Relaxed structures from a DFT study of interstitial Si in Bi2Te3 (R-3m)

They can include metastable forms and reference structures, such as a clean host or a free molecule. Learned potentials proposed many of the starting structures, and made any amorphous part.

A periodic cell (Bi20SiTe30, charge +1, atomic moments summing to 0.7 μB), relaxed in r2SCAN+rVV10 with forces of up to 0.15 eV/Å left:
51
Lattice="-10.9873 3.8061 0 -2.1975 6.3435 -10.4599 -2.1975 -8.8809 -10.4599" pbc="T T T"
Te -15.36 1.277 -20.9
Bi -8.769 -0.019 -18.889
Bi -13.177 -0.023 -18.826
Te -10.958 -1.281 -17.109
Te -6.614 -1.319 -17.115
Te -13.213 2.492 -17.112
Te -8.752 -2.473 -14.281
Te -4.378 -2.487 -14.291
Te -13.132 -2.433 -14.274
Te -10.951 1.328 -14.279
Te -6.55 1.299 -14.3
Te -8.75 5.095 -14.262
Te -13.161 5.122 -14.186
Bi -13.172 0.041 -12.554
Bi -8.776 0.031 -12.553
Bi -6.585 -3.781 -12.515
Bi -10.944 -3.712 -12.513
Bi -4.404 -0.009 -12.528
Bi -10.971 3.815 -12.49
Bi -6.577 3.767 -12.548
Bi -13.14 7.637 -12.307
Te -8.78 -5.09 -10.469
Te -4.379 -5.07 -10.486
Te -10.994 -1.297 -10.504
Te -8.738 2.555 -10.461
Te -6.562 6.348 -10.488
Te -6.604 -1.282 -10.448
Te -2.201 -1.242 -10.446
Te -4.407 2.51 -10.419
Te -10.951 6.32 -10.428
Bi -11.012 1.142 -8.619
Bi -8.793 -2.656 -8.476
Bi -2.235 -6.434 -8.423
Bi -4.424 -2.528 -8.414
Bi -2.215 1.247 -8.407
Bi -6.596 1.253 -8.353
Bi -4.379 5.033 -8.379
Bi -8.71 5.08 -8.376
Te -2.146 -3.855 -6.744
Te -6.609 -3.85 -6.68
Te -8.832 -0.122 -6.705
Te -4.407 -0.063 -6.635
Te -6.591 3.753 -6.612
Te -2.219 3.756 -6.643
Te -10.967 4.086 -6.503
Si -10.952 1.541 -5.469
Te -2.091 -1.205 -3.771
Te -8.852 2.549 -3.769
Te -4.359 2.572 -3.794
Bi -6.539 1.22 -2.057
Bi -2.151 1.371 -2.032

A periodic cell (Bi20SiTe30), relaxed in r2SCAN+rVV10 with forces of up to 0.23 eV/Å left:
51
Lattice="-10.9873 3.8061 0 -2.1975 6.3435 -10.4599 -2.1975 -8.8809 -10.4599" pbc="T T T"
Bi -13.239 0.023 -18.924
Bi -8.829 0.013 -18.927
Te -11.112 -1.3 -17.27
Te -6.635 -1.366 -17.164
Te -13.151 2.445 -17.091
Te -8.779 2.424 -17.083
Si -7.296 -3.478 -15.249
Te -9.372 -2.058 -14.466
Te -13.149 5.089 -14.265
Te -8.792 5.086 -14.263
Te -4.257 -2.558 -14.2
Te -13.249 -2.493 -14.23
Te -10.932 1.303 -14.166
Te -6.546 1.252 -14.234
Bi -11.032 -3.82 -12.562
Bi -6.526 -3.843 -12.589
Bi -4.353 -0.017 -12.48
Bi -10.997 3.816 -12.492
Bi -6.592 3.8 -12.521
Bi -13.204 7.624 -12.545
Bi -13.11 -0.01 -12.42
Bi -8.732 0.072 -12.372
Te -8.8 -5.068 -10.488
Te -4.404 2.49 -10.488
Te -11.056 6.334 -10.466
Te -6.658 6.32 -10.487
Te -4.311 -5.132 -10.369
Te -10.916 -1.301 -10.381
Te -6.531 -1.335 -10.425
Te -13.163 2.509 -10.406
Te -8.78 2.511 -10.421
Bi -4.435 5.02 -8.522
Bi -8.888 5.068 -8.458
Bi -2.167 -6.335 -8.39
Bi -4.371 -2.616 -8.364
Bi -10.974 1.234 -8.358
Bi -6.614 1.158 -8.402
Bi -2.236 1.234 -8.375
Bi -8.782 -2.607 -8.349
Te -6.606 3.829 -6.671
Te -2.281 3.776 -6.699
Te -2.179 -3.897 -6.596
Te -8.787 -0.077 -6.62
Te -4.431 -0.079 -6.638
Te -11.029 3.773 -6.628
Te -2.216 -1.227 -3.81
Te -4.38 2.445 -3.758
Te -8.788 2.585 -3.849
Bi -6.649 1.242 -2.038
Bi -2.204 1.239 -2.012
Te -0.014 -0.008 -0.055

A periodic cell (Bi20SiTe30, charge -1, atomic moments summing to 0.6 μB), relaxed in r2SCAN+rVV10 with forces of up to 0.14 eV/Å left:
51
Lattice="-10.9873 3.8061 0 -2.1975 6.3435 -10.4599 -2.1975 -8.8809 -10.4599" pbc="T T T"
Te -15.299 1.259 -20.887
Bi -13.125 -0.005 -18.773
Bi -8.771 -0.018 -18.828
Te -10.964 -1.293 -17.064
Te -6.58 -1.297 -17.122
Te -13.186 2.517 -17.109
Si -6.591 -4.555 -15.119
Te -10.982 1.33 -14.279
Te -13.147 5.145 -14.252
Te -13.14 -2.499 -14.249
Te -8.757 -2.35 -14.188
Te -4.374 -2.413 -14.207
Te -6.56 1.338 -14.243
Te -8.789 5.05 -14.223
Bi -10.94 -3.765 -12.522
Bi -6.574 -3.661 -12.468
Bi -13.183 0.062 -12.479
Bi -8.818 0.137 -12.487
Bi -4.341 0.073 -12.483
Bi -10.992 3.812 -12.501
Bi -6.559 3.815 -12.473
Bi -13.114 7.628 -12.474
Te -8.766 -5.104 -10.46
Te -4.382 -5.12 -10.499
Te -10.978 -1.239 -10.452
Te -13.172 2.535 -10.454
Te -6.599 -1.163 -10.417
Te -8.797 2.594 -10.406
Te -4.361 2.556 -10.418
Te -10.956 6.302 -10.428
Te -6.588 6.353 -10.431
Bi -4.418 -2.574 -8.492
Bi -4.397 5.039 -8.462
Bi -2.194 -6.347 -8.414
Bi -8.78 -2.553 -8.425
Bi -6.622 1.199 -8.425
Bi -2.18 1.223 -8.355
Bi -10.983 1.26 -8.367
Bi -8.765 5.018 -8.356
Te -6.6 -3.822 -6.67
Te -2.24 -3.837 -6.673
Te -4.418 -0.162 -6.726
Te -8.806 -0.058 -6.637
Te -10.993 3.765 -6.608
Te -6.477 3.783 -6.554
Te -2.276 3.766 -6.554
Te -4.303 1.811 -4.024
Te -8.739 2.596 -3.81
Te -2.109 -1.29 -3.748
Bi -6.615 1.231 -2.036
Bi -2.102 1.24 -1.986

A periodic cell (Bi20SiTe30, charge -1, atomic moments summing to 0.6 μB), relaxed in r2SCAN+rVV10:
51
Lattice="-10.9873 3.8061 0 -2.1975 6.3435 -10.4599 -2.1975 -8.8809 -10.4599" pbc="T T T"
Bi -8.814 0.03 -18.985
Bi -13.279 -0.005 -18.828
Te -6.688 -1.258 -17.168
Te -11.092 -1.194 -16.962
Te -13.233 2.48 -17.012
Si -12.025 0.671 -15.318
Te -13.334 -2.718 -14.346
Te -4.581 -2.47 -14.326
Te -8.888 -2.406 -14.232
Te -6.465 1.215 -14.154
Te -10.102 1.831 -14.224
Te -13.099 5.1 -14.193
Bi -13.279 -0.098 -12.966
Bi -11.043 -3.762 -12.507
Bi -6.674 -3.805 -12.528
Bi -4.312 -0.008 -12.462
Bi -6.584 3.798 -12.454
Bi -13.195 7.653 -12.466
Bi -8.7 0.017 -12.291
Bi -10.922 4.013 -12.306
Te -4.493 -5.11 -10.533
Te -8.911 -5.032 -10.46
Te -11.094 -1.232 -10.529
Te -13.06 2.493 -10.457
Te -2.28 6.365 -10.457
Te -6.536 -1.31 -10.377
Te -4.399 2.491 -10.43
Te -6.674 6.283 -10.443
Te -10.983 6.429 -10.372
Te -8.757 2.537 -10.34
Bi -8.866 -2.518 -8.506
Bi -2.239 -6.284 -8.414
Bi -4.305 -2.548 -8.423
Bi -10.963 1.229 -8.357
Bi -2.175 1.168 -8.445
Bi -4.446 5.079 -8.378
Bi -6.588 1.234 -8.325
Bi -8.773 5.06 -8.325
Te -6.585 -3.789 -6.873
Te -2.287 3.733 -6.661
Te -2.203 -3.857 -6.597
Te -8.795 -0.096 -6.616
Te -4.361 -0.1 -6.638
Te -10.998 3.73 -6.631
Te -6.634 3.771 -6.599
Te -2.206 -1.294 -3.767
Te -8.805 2.572 -3.799
Te -4.438 2.587 -3.843
Te -6.538 -1.123 -3.726
Bi -6.586 1.356 -2.061
Bi -2.307 1.235 -2.027

A periodic cell (Bi20SiTe30, charge -2), relaxed in r2SCAN+rVV10 with forces of up to 0.14 eV/Å left:
51
Lattice="-10.9873 3.8061 0 -2.1975 6.3435 -10.4599 -2.1975 -8.8809 -10.4599" pbc="T T T"
Bi -13.185 -0.038 -18.857
Bi -8.828 -0.022 -18.867
Te -13.196 2.504 -17.159
Te -11.017 -1.334 -17.113
Te -6.609 -1.319 -17.143
Te -8.867 2.488 -17.122
Te -4.422 -2.52 -14.278
Te -13.265 4.891 -14.264
Te -8.73 -2.355 -14.164
Te -10.978 1.279 -14.233
Te -6.574 1.332 -14.236
Te -8.751 4.967 -14.237
Te -13.199 -2.357 -14.109
Bi -13.152 7.445 -12.712
Bi -6.641 -3.822 -12.506
Bi -4.461 -0.06 -12.465
Bi -13.259 0.102 -12.486
Bi -8.74 0.078 -12.474
Bi -10.991 3.758 -12.458
Bi -6.559 3.827 -12.468
Bi -10.958 -3.578 -12.29
Te -8.797 -5.124 -10.506
Te -4.429 -5.107 -10.454
Te -11.008 6.307 -10.459
Te -6.631 -1.372 -10.448
Te -2.229 -1.266 -10.381
Te -10.998 -1.155 -10.376
Te -4.52 2.43 -10.43
Te -8.811 2.548 -10.405
Te -6.543 6.302 -10.386
Bi -2.2 -6.426 -8.477
Bi -2.263 1.258 -8.474
Bi -8.817 5.053 -8.483
Bi -4.428 -2.584 -8.36
Bi -8.807 -2.439 -8.36
Bi -4.373 5.057 -8.429
Bi -11.009 1.19 -8.33
Bi -6.615 1.216 -8.346
Te -11.142 3.777 -6.79
Te -6.531 3.782 -6.721
Te -2.252 -3.927 -6.646
Te -4.43 -0.082 -6.635
Te -2.19 3.752 -6.648
Te -8.838 0.136 -6.256
Te -8.982 3.879 -4.356
Si -8.759 1.463 -3.904
Te -4.398 2.518 -3.86
Te -2.172 -1.251 -3.835
Bi -6.66 1.235 -2.148
Bi -2.22 1.276 -2.064
Te -10.932 3.764 -0.079

A periodic cell (Bi20SiTe30, charge -2), relaxed in r2SCAN+rVV10 with forces of up to 0.20 eV/Å left:
51
Lattice="-10.9873 3.8061 0 -2.1975 6.3435 -10.4599 -2.1975 -8.8809 -10.4599" pbc="T T T"
Bi -13.261 -0.012 -18.871
Bi -8.724 -0.065 -18.769
Te -10.956 -1.397 -17.127
Te -6.501 -1.363 -17.019
Te -13.124 2.429 -17.022
Te -8.703 2.397 -16.988
Te -8.71 -2.509 -14.184
Te -10.895 1.235 -14.206
Te -6.527 1.193 -14.199
Te -13.127 5.062 -14.205
Te -4.264 -2.592 -14.112
Si -13.121 -2.49 -12.771
Bi -10.929 3.804 -12.471
Bi -6.564 3.783 -12.528
Bi -13.187 7.623 -12.54
Bi -6.549 -3.793 -12.394
Bi -8.731 -0.039 -12.445
Bi -4.344 -0.027 -12.424
Bi -10.823 -3.844 -12.331
Bi -13.057 0.152 -12.252
Te -6.598 6.417 -10.654
Te -8.74 2.489 -10.466
Te -4.416 2.555 -10.462
Te -11.027 6.351 -10.491
Te -6.531 -1.298 -10.353
Te -13.133 10.108 -10.413
Te -4.285 -5.004 -10.29
Te -10.85 -1.387 -10.326
Te -2.162 -1.129 -10.268
Te -8.616 -5.169 -10.231
Bi -8.759 5.103 -8.537
Bi -4.435 5.147 -8.494
Bi -10.911 1.188 -8.417
Bi -2.238 1.248 -8.359
Bi -2.135 -6.417 -8.326
Bi -4.331 -2.66 -8.33
Bi -8.708 -2.629 -8.279
Bi -6.543 1.259 -8.315
Te -10.97 3.656 -6.768
Te -6.672 3.834 -6.737
Te -2.398 3.941 -6.728
Te -2.117 -3.929 -6.605
Te -8.768 -0.04 -6.59
Te -4.397 0.02 -6.528
Te -11.341 6.095 -4.763
Te -2.174 -1.601 -4.009
Te -4.643 2.811 -3.885
Te -6.579 -1.213 -3.81
Te -8.875 2.668 -3.827
Bi -2.287 1.204 -2.728
Bi -6.647 1.322 -2.096

A periodic cell (Bi20SiTe30, charge -1, atomic moments summing to 0.6 μB), relaxed in r2SCAN+rVV10 with forces of up to 0.24 eV/Å left:
51
Lattice="-10.9873 3.8061 0 -2.1975 6.3435 -10.4599 -2.1975 -8.8809 -10.4599" pbc="T T T"
Bi -8.838 -0.087 -18.941
Bi -13.17 -0.022 -18.925
Te -11.011 -1.352 -17.175
Te -6.611 -1.344 -17.184
Te -13.183 2.459 -17.149
Te -13.156 -2.49 -14.334
Te -8.739 -2.516 -14.301
Te -4.373 -2.528 -14.29
Te -10.966 1.282 -14.311
Te -6.583 1.281 -14.282
Te -13.181 5.078 -14.344
Bi -10.979 -3.811 -12.606
Bi -8.78 -0.008 -12.553
Bi -4.393 0.004 -12.577
Bi -11.007 3.793 -12.625
Bi -13.189 7.631 -12.593
Bi -6.562 -3.784 -12.486
Bi -13.181 0.007 -12.54
Bi -6.565 3.83 -12.477
Te -4.374 -5.2 -10.566
Te -8.796 -5.077 -10.507
Te -10.985 -1.313 -10.512
Te -6.599 -1.236 -10.462
Te -13.181 2.545 -10.501
Te -8.836 2.516 -10.518
Te -4.378 2.508 -10.51
Te -6.607 6.313 -10.538
Te -11.001 6.353 -10.517
Bi -2.158 -6.491 -8.49
Bi -4.418 -2.698 -8.535
Bi -8.788 -2.611 -8.483
Bi -6.642 1.266 -8.462
Bi -8.832 5.028 -8.482
Bi -4.411 5.053 -8.481
Bi -11.012 1.21 -8.427
Bi -2.168 1.279 -8.434
Te -2.233 -3.988 -6.771
Te -6.589 -3.936 -6.762
Te -8.817 -0.062 -6.694
Te -11.011 3.728 -6.682
Te -6.654 3.8 -6.731
Te -2.188 3.813 -6.731
Te -4.444 0.633 -6.426
Si -4.342 -1.935 -5.847
Te -2.271 -1.277 -3.918
Te -6.502 -1.234 -3.906
Te -8.774 2.558 -3.893
Te -4.366 2.678 -3.789
Bi -6.604 1.303 -2.132
Bi -2.154 1.327 -2.094
Te -10.971 3.743 -0.092

A periodic cell (Bi20SiTe30, charge +1, atomic moments summing to 0.6 μB), relaxed in r2SCAN+rVV10:
51
Lattice="-10.9873 3.8061 0 -2.1975 6.3435 -10.4599 -2.1975 -8.8809 -10.4599" pbc="T T T"
Bi -13.17 -0.022 -18.878
Bi -8.821 -0.029 -18.87
Te -10.999 -1.318 -17.111
Te -6.632 -1.302 -17.101
Te -13.216 2.509 -17.135
Te -13.169 -2.486 -14.275
Te -8.796 -2.493 -14.285
Te -4.386 -2.462 -14.314
Te -10.976 1.313 -14.333
Te -13.163 5.127 -14.29
Te -6.614 1.336 -14.16
Bi -6.586 -3.784 -12.591
Bi -13.202 0.039 -12.573
Bi -10.957 3.797 -12.614
Bi -10.999 -3.783 -12.504
Bi -8.886 -0.012 -12.515
Bi -4.356 0.023 -12.501
Bi -13.12 7.596 -12.497
Bi -6.562 3.853 -12.216
Te -8.781 -5.06 -10.48
Te -4.399 -5.105 -10.522
Te -11.038 -1.274 -10.466
Te -6.631 -1.244 -10.509
Te -13.124 2.569 -10.499
Te -10.933 6.352 -10.457
Te -8.845 2.51 -10.428
Te -4.348 2.516 -10.416
Te -2.201 6.332 -10.446
Te -6.582 6.374 -10.402
Bi -4.418 -2.582 -8.713
Bi -2.227 -6.463 -8.457
Bi -8.848 -2.521 -8.431
Bi -6.625 1.247 -8.427
Bi -2.1 1.282 -8.411
Bi -8.766 5.04 -8.355
Bi -11.01 1.286 -8.312
Bi -4.394 5.051 -8.334
Te -4.368 -0.069 -6.768
Te -2.315 -3.88 -6.699
Te -6.513 -3.789 -6.728
Te -8.806 -0.049 -6.638
Te -6.594 3.73 -6.617
Te -10.992 3.769 -6.595
Te -2.187 3.76 -6.636
Si -4.383 -2.545 -5.237
Te -6.466 -1.194 -3.762
Te -8.753 2.568 -3.79
Te -4.35 2.57 -3.826
Te -2.267 -1.283 -3.74
Bi -2.161 1.301 -2.055
Bi -6.559 1.385 -2.01

A periodic cell (Bi20SiTe30, charge +1, atomic moments summing to 0.7 μB), relaxed in r2SCAN+rVV10 with forces of up to 0.15 eV/Å left:
51
Lattice="-10.9873 3.8061 0 -2.1975 6.3435 -10.4599 -2.1975 -8.8809 -10.4599" pbc="T T T"
Bi -13.174 -0.024 -18.951
Bi -8.841 -0.101 -18.936
Te -11.025 -1.332 -17.171
Te -6.63 -1.323 -17.174
Te -13.211 2.481 -17.197
Te -10.965 1.278 -14.352
Te -13.16 -2.488 -14.337
Te -8.776 -2.494 -14.346
Te -4.365 -2.488 -14.337
Te -6.583 1.318 -14.258
Te -13.163 5.087 -14.329
Bi -10.989 -3.795 -12.582
Bi -6.585 -3.763 -12.601
Bi -13.185 0.013 -12.6
Bi -8.805 -0.016 -12.583
Bi -4.397 0.005 -12.561
Bi -11.015 3.743 -12.601
Bi -13.139 7.558 -12.58
Bi -6.57 3.818 -12.381
Te -8.779 -5.075 -10.552
Te -10.971 6.349 -10.575
Te -4.414 -5.105 -10.545
Te -11.008 -1.291 -10.516
Te -6.6 -1.25 -10.495
Te -13.159 2.544 -10.521
Te -8.821 2.512 -10.493
Te -4.373 2.514 -10.502
Te -6.588 6.346 -10.505
Bi -4.447 -2.687 -8.614
Bi -2.207 -6.464 -8.528
Bi -8.826 -2.542 -8.467
Bi -6.64 1.241 -8.492
Bi -2.116 1.271 -8.456
Bi -11.016 1.221 -8.42
Bi -8.792 5.025 -8.439
Bi -4.399 5.049 -8.442
Te -2.239 -3.955 -6.76
Te -6.592 -3.881 -6.783
Te -8.814 -0.066 -6.697
Te -11.005 3.734 -6.681
Te -6.632 3.757 -6.721
Te -2.174 3.789 -6.726
Te -4.395 0.362 -6.56
Si -4.389 -2.138 -5.522
Te -8.763 2.565 -3.867
Te -4.341 2.658 -3.864
Te -6.507 -1.209 -3.841
Te -2.281 -1.246 -3.842
Bi -6.548 1.374 -2.105
Bi -2.167 1.362 -2.098
Te -10.987 3.776 -0.081

A periodic cell (Bi38SiTe57, charge +2), relaxed in r2SCAN+rVV10:
96
Lattice="-4.3949 10.1496 -10.4599 -15.3822 3.8061 0 -4.3949 12.687 10.4599" pbc="T T T"
Te -4.408 10.144 -10.44
Bi -6.585 8.88 -8.36
Bi -17.601 12.684 -8.42
Bi -13.202 12.661 -8.412
Bi -8.796 12.714 -8.353
Te -4.372 7.594 -6.692
Te -15.39 11.411 -6.72
Te -10.991 11.424 -6.691
Te -6.571 11.431 -6.695
Te -17.565 15.231 -6.735
Te -13.192 15.207 -6.724
Te -8.814 15.274 -6.707
Te -4.382 10.157 -3.757
Te -6.59 13.991 -3.754
Te -11.014 6.332 -3.744
Te -6.59 6.342 -3.748
Te -17.572 10.156 -3.719
Te -13.21 10.175 -3.747
Te -8.791 10.163 -3.748
Te -15.427 14.007 -3.731
Te -10.994 14.001 -3.722
Te -17.554 17.795 -3.745
Te -8.778 17.776 -3.705
Te -13.19 17.878 -3.598
Bi -8.787 5.051 -2.088
Bi -11 8.883 -2.078
Bi -6.58 8.883 -2.07
Bi -13.216 12.728 -2.079
Bi -8.777 12.7 -2.059
Bi -19.758 16.52 -2.098
Bi -13.185 5.08 -2.004
Bi -4.38 5.103 -2.027
Bi -15.361 8.887 -2.02
Bi -17.599 12.688 -2.034
Bi -15.435 16.501 -1.979
Bi -10.908 16.494 -1.971
Bi -6.579 16.5 -2.022
Bi -17.597 20.292 -1.989
Bi -8.734 20.283 -1.974
Bi -13.148 20.314 -1.664
Te -8.793 7.556 -0.076
Te -11.038 11.45 -0.069
Te -6.552 11.441 -0.057
Te -10.981 3.816 0.018
Te -6.595 3.808 0.01
Te -2.205 3.799 0
Te -13.176 7.617 -0.001
Te -4.408 7.615 0.006
Te -15.378 11.421 0.011
Te -17.599 15.234 0.014
Te -13.186 15.227 0.019
Te -8.788 15.225 0.009
Te -19.758 19.021 0.013
Te -21.975 22.835 0.01
Te -17.563 22.831 0.018
Te -15.419 19.009 0.085
Te -10.935 19.001 0.097
Te -13.181 22.899 0.099
Bi -8.827 10.142 1.678
Bi -15.385 6.337 2.025
Bi -10.99 6.288 2
Bi -6.646 6.294 2.008
Bi -17.609 10.158 2.036
Bi -13.239 10.164 1.998
Bi -4.374 10.157 2.013
Bi -15.391 13.951 2.048
Bi -11.063 13.957 2.001
Bi -6.539 13.952 2.009
Bi -17.596 17.737 2.122
Bi -8.758 17.725 2.104
Bi -13.194 17.75 2.089
Bi -19.759 21.566 2.057
Bi -15.393 21.566 2.095
Te -10.9 8.928 3.643
Te -6.696 8.931 3.649
Te -8.783 12.571 3.626
Te -15.383 8.881 3.717
Te -17.587 12.68 3.732
Te -13.195 12.671 3.729
Te -6.546 16.448 3.76
Te -19.802 16.457 3.77
Te -15.385 16.459 3.782
Te -10.976 16.451 3.753
Te -17.594 20.293 3.781
Te -13.184 20.288 3.778
Si -8.779 10.141 5.234
Te -15.372 11.427 6.747
Te -13.159 15.18 6.726
Te -8.789 15.247 6.745
Te -10.885 11.369 6.833
Te -6.675 11.373 6.84
Te -17.578 15.222 6.764
Te -19.79 19.029 6.754
Bi -15.351 13.948 8.447
Bi -10.936 14.002 8.472
Bi -6.592 14.018 8.479

A periodic cell (Bi38SiTe57, charge +4), relaxed in r2SCAN+rVV10:
96
Lattice="-4.3949 10.1496 -10.4599 -15.3822 3.8061 0 -4.3949 12.687 10.4599" pbc="T T T"
Bi -13.233 12.624 -8.423
Bi -8.75 12.618 -8.413
Bi -17.587 12.675 -8.436
Te -13.174 15.182 -6.784
Te -8.808 15.175 -6.769
Te -4.381 7.597 -6.739
Te -15.388 11.388 -6.718
Te -10.971 11.42 -6.72
Te -6.554 11.381 -6.728
Te -17.59 15.195 -6.74
Te -10.991 6.327 -3.756
Te -6.612 6.355 -3.774
Te -8.804 10.149 -3.768
Te -4.403 10.143 -3.757
Te -17.572 10.168 -3.754
Te -13.186 10.173 -3.767
Te -6.605 13.938 -3.767
Te -15.41 13.961 -3.774
Te -11.015 13.968 -3.757
Te -13.219 17.736 -3.757
Te -17.631 17.782 -3.773
Te -8.757 17.743 -3.73
Bi -15.47 16.51 -2.16
Bi -8.787 5.045 -2.101
Bi -4.395 5.107 -2.116
Bi -10.988 8.865 -2.084
Bi -6.604 8.892 -2.076
Bi -13.219 12.699 -2.094
Bi -8.811 12.681 -2.085
Bi -19.832 16.459 -2.063
Bi -10.978 16.513 -2.08
Bi -6.563 16.454 -2.068
Bi -17.613 20.332 -2.072
Bi -13.157 5.082 -2.015
Bi -15.335 8.934 -2.031
Bi -17.587 12.675 -2.048
Bi -13.236 20.229 -2.005
Bi -8.53 20.189 -1.904
Te -10.969 3.787 -0.016
Te -6.584 3.777 0.008
Te -2.204 3.87 0.001
Te -13.186 7.613 -0.015
Te -8.805 7.596 -0.024
Te -4.4 7.608 -0.013
Te -15.399 11.439 -0.009
Te -11.019 11.412 -0.03
Te -6.619 11.418 -0.049
Te -17.596 15.229 0.018
Te -13.225 15.245 0.017
Te -8.811 15.23 -0.033
Te -19.766 19.006 0.018
Te -15.381 19.016 0.008
Te -11.009 19.029 -0.035
Te -21.907 22.785 -0.003
Te -17.551 22.814 -0.003
Te -13.174 22.799 -0.03
Te -8.784 22.821 -0.01
Bi -6.618 6.077 1.844
Bi -8.952 10.06 1.835
Bi -4.37 10.099 1.809
Bi -11.224 14.038 1.824
Bi -6.625 14.066 1.828
Bi -17.374 17.856 1.914
Bi -15.381 6.324 2.018
Bi -11.026 6.299 2.01
Bi -13.262 10.128 2.013
Bi -8.805 17.769 2.023
Bi -10.961 21.549 2.022
Bi -15.321 21.631 2.038
Bi -17.595 10.186 2.093
Bi -15.436 13.934 2.053
Bi -13.13 17.809 2.082
Bi -19.707 21.526 2.088
Te -15.397 8.857 3.736
Te -11.018 8.855 3.671
Te -6.638 8.995 3.738
Te -8.722 12.608 3.728
Te -17.643 12.703 3.723
Te -13.194 12.689 3.689
Te -19.927 16.421 3.719
Te -15.367 16.502 3.72
Te -10.975 16.458 3.702
Te -6.6 16.481 3.679
Te -17.516 20.277 3.734
Te -13.157 20.324 3.752
Si -6.638 11.403 4.467
Te -15.379 11.426 6.705
Te -11.013 11.388 6.695
Te -17.533 15.215 6.749
Te -13.151 15.211 6.699
Te -8.775 15.249 6.739
Te -19.761 19.077 6.745
Te -6.536 11.446 6.976
Bi -10.947 13.869 8.371
Bi -15.307 13.971 8.43
Bi -6.531 14.219 8.563

A periodic cell (Bi38SiTe57), relaxed in r2SCAN+rVV10:
96
Lattice="-4.3949 10.1496 -10.4599 -15.3822 3.8061 0 -4.3949 12.687 10.4599" pbc="T T T"
Bi -8.821 12.647 -8.459
Bi -17.615 12.68 -8.469
Bi -13.23 12.669 -8.469
Te -4.434 7.633 -6.761
Te -15.403 11.418 -6.753
Te -6.616 11.389 -6.753
Te -13.197 15.16 -6.754
Te -8.812 15.157 -6.761
Te -11.003 11.436 -6.737
Te -17.596 15.18 -6.737
Te -11.001 6.378 -3.74
Te -6.597 6.394 -3.711
Te -17.575 10.197 -3.682
Te -13.196 10.177 -3.704
Te -8.768 10.174 -3.694
Te -4.401 10.157 -3.69
Te -10.96 13.926 -3.679
Te -6.612 13.923 -3.7
Te -15.393 13.957 -3.684
Te -17.586 17.712 -3.703
Te -13.261 17.697 -3.725
Te -8.829 17.761 -3.725
Bi -8.786 5.087 -2.052
Bi -11.038 16.498 -2.065
Bi -6.59 16.489 -2.058
Bi -17.555 20.28 -2.06
Bi -13.249 20.309 -2.128
Bi -13.203 5.161 -2.026
Bi -4.394 5.162 -1.981
Bi -10.969 8.906 -2.041
Bi -6.571 8.904 -1.972
Bi -17.574 12.707 -1.986
Bi -13.164 12.701 -2.008
Bi -19.778 16.495 -1.988
Bi -15.374 8.961 -1.928
Bi -8.731 12.66 -1.924
Bi -15.422 16.458 -1.942
Bi -8.833 20.238 -1.923
Te -6.61 3.737 -0.068
Te -2.206 3.714 -0.058
Te -15.289 19.087 -0.051
Te -17.582 22.835 -0.072
Te -13.187 22.839 -0.086
Te -11.007 3.779 -0.041
Te -13.186 7.577 -0.013
Te -8.811 7.582 -0.008
Te -4.397 7.594 0.041
Te -10.994 11.397 0.039
Te -8.825 15.245 0.004
Te -11.089 19.03 -0.02
Te -19.81 19.054 -0.031
Te -21.975 22.828 -0.031
Te -6.537 11.388 0.107
Te -15.389 11.467 0.063
Te -17.64 15.209 0.085
Te -13.193 15.215 0.062
Bi -17.443 17.872 1.808
Bi -6.62 6.245 1.947
Bi -15.401 6.29 2.018
Bi -11.001 6.302 2.036
Bi -17.588 10.036 1.99
Bi -8.789 10.116 2.007
Bi -15.414 13.967 2.027
Bi -6.691 14.018 1.957
Bi -8.853 17.816 1.981
Bi -19.782 21.585 2.01
Bi -15.358 21.623 2.024
Bi -11.034 21.559 1.983
Bi -13.201 10.141 2.064
Bi -11 13.938 2.057
Bi -13.219 17.741 2.091
Bi -4.347 10.013 2.544
Te -15.383 8.807 3.72
Te -11.002 8.83 3.722
Te -13.198 12.667 3.738
Te -8.757 12.651 3.727
Te -15.473 16.506 3.732
Te -10.977 16.49 3.741
Te -6.669 16.575 3.661
Te -13.189 20.324 3.738
Te -17.519 20.355 3.655
Te -6.721 8.655 3.769
Te -17.422 12.42 3.804
Te -19.665 17.393 3.849
Si -4.364 11.342 4.973
Te -6.514 11.345 6.62
Te -11.038 11.403 6.646
Te -15.364 11.382 6.718
Te -17.693 15.184 6.679
Te -13.195 15.242 6.678
Te -8.772 15.271 6.688
Te -19.794 19.195 6.818
Bi -10.941 13.969 8.328
Bi -15.285 13.925 8.407
Bi -6.617 13.986 8.389
Te -4.404 12.672 10.428
